First-principles data

K2NiO2 in I4/mmm, -1% equibiaxial strain in (001)
functional: PBE+U
maximum spin magnetic moment on a single atom: 1.593 Bohr magnetons

AgCrO2 in C2/m, +1.5% equibiaxial strain in (010)
functional: LDA
maximum spin magnetic moment on a single atom: 2.383 Bohr magnetons

MnS in Cmc21, -2.25% uniaxial deformation along [100], cell otherwise fixed
functional: PBE
maximum spin magnetic moment on a single atom: 3.997 Bohr magnetons
strain energy per atom: 2.868 meV per atom
applied uniaxial stress (σ > 0 for tension): -1.801 GPa
experimental value: unstrained MnS (α, Fm-3m): ordered moment 5 μB (for Mn, low temperature, neutron diffraction)

CrSBr in Pmmn
functional: r2SCAN
maximum spin magnetic moment on a single atom: 2.816 Bohr magnetons
experimental value: ordered moment 3.09 μB (for Cr, at 1.8 K, by neutron diffraction, on a powder)

La5Re3CoO16 in P-1
functional: r2SCAN
maximum spin magnetic moment on a single atom: 2.690 Bohr magnetons

Sr6FeIr2O12 in C2/m
functional: r2SCAN
maximum spin magnetic moment on a single atom: 4.020 Bohr magnetons

MnPS3 in C2/m, +1.5% uniaxial strain along [010], other dimensions held
functional: rev-vdW-DF2
maximum spin magnetic moment on a single atom: 4.170 Bohr magnetons
strain energy per atom: 1.241 meV per atom
applied uniaxial stress (σ > 0 for tension): 1.469 GPa
experimental value: unstrained MnPS3 (C2/m): ordered moment 4.43 μB (for Mn, by neutron diffraction)

Bi2FeAlO6 in R-3, +2% biaxial strain in the (0001) plane
functional: r2SCAN
maximum spin magnetic moment on a single atom: 4.113 Bohr magnetons

La3FeAl2O9 in P4/mmm, +0.8% equibiaxial strain in (001)
functional: PBEsol
remark: doubtful
maximum spin magnetic moment on a single atom: 2.093 Bohr magnetons

LiVF3 in R-3
functional: LDA+U
maximum spin magnetic moment on a single atom: 2.342 Bohr magnetons

GdEuP6 in C2/m
functional: PBE+U
maximum spin magnetic moment on a single atom: 6.910 Bohr magnetons

PbCaFeTaO6 in F-43m, pressurized to 12 GPa
functional: PBE
remark: doubtful
maximum spin magnetic moment on a single atom: 0.830 Bohr magnetons